At the DFT (PBE) level, sinoite (disilicon dinitride oxide) (+2% strain along [100], no Poisson relaxation) shows a theoretical energy band gap of 5.05 eV. According to PBEsol+D3, ordered GaP0.5As0.5 in #8 (under uniaxial strain of +3% in the [100] direction) has a theoretical energy band gap of 0.84 eV. In the lab, unstrained GaP0.5As0.5 (alloy, F-43m) shows a band gap of 2.0 eV (300 K). According to DFT-LDA, Ga3B2As4Sb in #160 (+2% equibiaxial strain in (0001), other strain components zero) has a theoretical energy band gap of 0.00 eV. At the HSE06@PBE level, ZnIn2Se4 in I-4 (+2% biaxial strain in the (001) plane) shows a theoretical energy band gap of 1.68 eV. In experiments on unstrained ZnIn2Se4 (defect chalcopyrite, I-4), the band gap is 1.82 eV (298 K). At the DFT-LDA level, RuFe3C4 in #146 shows a theoretical energy band gap of 0.20 eV. According to GW (G0W0 from PBE), Ge5Si in P3m1 (at 1.5 GPa) has a theoretical energy band gap of 0.71 eV. At the HSE06@PBE level, lithium gallium oxide in #123 shows a theoretical energy band gap of 2.42 eV. As measured, LiGaO2 (orthorhombic, Pna21) has a band gap of 5.6 eV. According to PBE+D3(BJ), germanium carbide in #166 (under an applied pressure of 4.5 GPa) (remark: doubtful) has a theoretical energy band gap of 0.34 eV.